Calculated properties

Crystal & Space group & Theory & Remark & Calculated energy gap [eV] & expt. \\
\hline
Cm$_{2}$O$_{2}$S & No. 164 & HSE & - & 3.75 & - \\
P$_{4}$O$_{9}$ & No. 167 & r2SCAN+rVV10 & - & 5.85 & - \\
CaBi$_{2}$O$_{4}$ & No. 160 & HSE & - & 2.32 & - \\
Rb$_{3}$La$_{2}$NdO$_{6}$ & No. 12 & r²SCAN & 4f levels left out & 3.86 & - \\
BaUCuAs$_{3}$ & No. 63 & r2SCAN+rVV10 & - & 0.07 & - \\
Y$_{3}$ScO$_{4}$Br$_{4}$ & No. 38 & r2SCAN+rVV10 & - & 4.22 & - \\
Li$_{2}$Mo$_{4}$O$_{13}$ & No. 2 & HSE & - & 3.57 & - \\
ordered K$_{0.625}$Na$_{0.375}$Br & No. 166 & HSE & - & 5.51 & - \\
Cu2CoO4 & Fd-3m & r2SCAN+U & - & 0.00 & - \\
Nd2MoN4 & Fddd & HSE & 4f levels left out & 2.01 & - \\
Mg$_{16}$AgAl$_{12}$ & No. 8 & r²SCAN & - & 0.00 & - \\
Y2Rh4AlGe3 & P-4m2 & r²SCAN & - & 0.00 & - \\
NiPt5Zn6 & P2/m & r²SCAN & - & 0.00 & - \\
Li$_{2}$Cd$_{5}$O$_{5}$ & No. 12 & r²SCAN & - & 0.00 & - \\
Mg2GeO4 & Fd-3m & GW (G0W0@r2SCAN) & - & 6.56 & Mg2GeO4 (spinel, Fd-3m): optical gap 5.1 eV (film, spectroscopic ellipsometry) \\
Nb$_{2}$CoIr$_{9}$ & No. 123 & r²SCAN & - & 0.00 & - \\
Na$_{3}$Sc$_{2}$TcO$_{6}$ & No. 12 & r²SCAN & - & 0.76 & - \\
IrInGa & No. 189 & r²SCAN & - & 0.00 & - \\
Ba$_{3}$Nb$_{2}$O$_{7}$ & No. 65 & HSE & - & 0.00 & - \\
triclinic BiNbO$_{4}$ & - & GW (G0W0@r2SCAN) & - & 4.15 & optical gap 3.36 eV (at an unstated temperature, by diffuse reflectance, on a polycrystal) \\
MgAu$_{8}$Ga$_{2}$ & No. 2 & HSE & - & 0.00 & - \\
C14 Laves phase LuRu$_{2}$ & - & r²SCAN & - & 0.00 & band gap 0 eV (C14, a metal, no gap) \\
C$_{16}$H$_{16}$O$_{3}$ & No. 2 & r2SCAN+rVV10 & - & 3.60 & - \\
U$_{3}$Rh$_{3}$Sb$_{4}$ & No. 220 & r²SCAN & - & 0.00 & band gap 0 eV (metallic, no gap) \\